Computed values

[PET-MAD-S 1.6 (machine-learned potential)] InY2Ag (P4/mmm): bulk modulus = 60 GPa
[optB88-vdW] Au2ZnSnS4 (I-42m): calculated band gap = 0.00 eV
[DFT-LDA] orthorhombic Ag3Sn: volume = 17.6 Å³ per atom [expt.: volume 18.49 Å³/atom (diffraction)]
[PET-MAD-S 1.6 (machine-learned potential)] Si2CSn (Fmm2), +1.2% biaxial strain parallel to (001): volume = 18.8 Å³ per atom
[PBEsol+D3(BJ)] CsSnF2Br (Cm): formation energy = -2.16 eV per atom
[MACE-MPA-0+D3(BJ) (machine-learned potential)] Ba4Hf3O10 (I4/mmm): volume = 15.5 Å³ per atom
[SevenNet-l3i5 (machine-learned potential)] Heusler FeCo2In: lowest optical phonon at the zone centre (negative if imaginary) = 127.8 cm⁻¹
[GGA-PBEsol] RbAgNa2SeS (Imm2) (remark: without LO-TO splitting): highest zone-center phonon frequency = 264 cm⁻¹
[MACE-MPA-0+D3(BJ) (machine-learned potential)] Na2PtS2 (Immm) (remark: without LO-TO splitting): highest zone-center phonon frequency = 335 cm⁻¹
[HISS+SOC] ZnZr3 (P-6m2): density of states within about 0.2 eV of the Fermi level = 0.764 states/eV per atom, mean Fermi velocity = 3.543 10⁵ m/s
[GW (G0W0 from HSE06)] Sc3GaO6 (P-3m1), on the lattice of Sc3InO6: calculated band gap = 4.18 eV
[PET-OMat-S (machine-learned potential)] Zn6S3TeSe2 (C2): volume = 22.8 Å³ per atom
[PET-OMAD-S (machine-learned potential)] SrMgAl (P4/nmm) (remark: without LO-TO splitting): highest zone-center phonon frequency = 242 cm⁻¹
[r²SCANh] B2Al4P5As (P3m1), +1.5% biaxial strain in the (0001) plane: calculated smallest direct gap = 1.462 eV, energy relative to the unstrained cell = 4.882 meV/atom, mean in-plane stress, positive in tension = 2.954 GPa
[r²SCAN-L] Cu3Ni (I4/mmm), constrained to the Cu3Al lattice: net magnetic moment = 0.00 μB per atom
[GGA-PBEsol] ordered Sn0.2Ge0.4Si0.4 (Imm2): density of states within about 0.2 eV of the Fermi level = 0.034 states/eV per atom, shear modulus (Hill average) = 44.11 GPa, Young's modulus (Hill average) = 109.2 GPa, Poisson's ratio (Hill average) = 0.238, Vickers hardness (empirical estimate) = 6.661 GPa, longitudinal speed of sound in a polycrystal = 5.353 km/s
[GGA-PBEsol] CuAl5 (P-3m1), constrained to the AgAl5 lattice: density of states within about 0.2 eV of the Fermi level = 0.423 states/eV per atom, Drude plasma energy (mean over directions) = 9.347 eV, Drude plasma energy (in the basal plane) = 9.849 eV, Drude plasma energy (along c) = 8.252 eV, resistivity times mean free path, ρλ (mean over directions) = 6.495 10⁻¹⁶ Ω m², resistivity times mean free path, ρλ (in the basal plane) = 5.944 10⁻¹⁶ Ω m²
[GGA-PBEsol] MnFe3 (Pm-3m) (remark: doubtful): lowest optical phonon at the zone centre (negative if imaginary) = 155.8 cm⁻¹
[DFT-LDA] c-boron arsenide, +1.6% [110] uniaxial strain: calculated smallest direct gap = 3.118 eV [expt.: unstrained BAs (zinc blende, F-43m): smallest direct gap 4.12 eV (300 K, spectroscopic ellipsometry)]
[r²SCAN+D3(BJ)-ATM] Ca2HgF6 (Immm): volume = 13.6 Å³ per atom
[GGA-PBEsol] Cu3AsTe2Se2 (C2), +3% [001] uniaxial strain (remark: without LO-TO splitting): highest zone-center phonon frequency = 217 cm⁻¹
[r2SCAN meta-GGA] ordered Mg0.5Hg0.5Se (I-42d): volume = 27.8 Å³ per atom
[r2SCAN meta-GGA] Hf2InN (R-3m): density = 12.04 g/cm³, mean distance to the nearest neighbour = 2.456 Å, lattice constant a = 3.225 Å, lattice constant c = 22.32 Å, shortest distance from In to another atom = 3.089 Å
[OFR2] BaSrMg4Ag6 (P6/mmm), +4.5% biaxial (10-10) strain at constant perpendicular cell length: density of states within about 0.4 eV of the Fermi level = 0.476 states/eV per atom
[r2SCAN meta-GGA] SrAlO3 (Pm-3m), strained +1.5% in shear between [110] and [001] (remark: without LO-TO splitting): highest zone-center phonon frequency = 632 cm⁻¹
[GGA-PBEsol] K3MgCoBiO6 (C2): volume = 13.5 Å³ per atom
[GGA-PBEsol] MgTaIrZn (F-43m): bulk modulus = 178 GPa
[DFT-LDA] tantalum (Im-3m), +2% [001] uniaxial strain: Drude plasma energy (along c) = 8.732 eV, resistivity times mean free path, ρλ (mean over directions) = 4.211 10⁻¹⁶ Ω m², resistivity times mean free path, ρλ (in the basal plane) = 4.132 10⁻¹⁶ Ω m², resistivity times mean free path, ρλ (along c) = 4.379 10⁻¹⁶ Ω m² [expt.: unstrained Ta (Im-3m): plasma energy 6.2 eV]
[evGW0@r²SCAN] Sc6InN7 (R-3): calculated smallest direct gap = 2.603 eV
[TASK] MgLu2GeO6 (R3): mean electron effective mass = 0.57 electron masses
[DFT-LDA] Ag2ZnSnTe4 (I-4), +1.5% biaxial strain parallel to (001) (remark: without LO-TO splitting): highest zone-center phonon frequency = 182 cm⁻¹
[GGA-PBEsol] PbFCl-type LaSeF (P4/nmm) (remark: doubtful): mean electronic relative permittivity = 6.643, mean lattice thermal conductivity at 300 K = 4.189 W/(m K), lattice thermal conductivity across the c axis at 300 K = 4.368 W/(m K), lattice thermal conductivity along the c axis at 300 K = 3.829 W/(m K), mean lattice thermal conductivity at 300 K with a single isotope of each element = 4.229 W/(m K), long-wavelength refractive index (mean over directions) = 2.578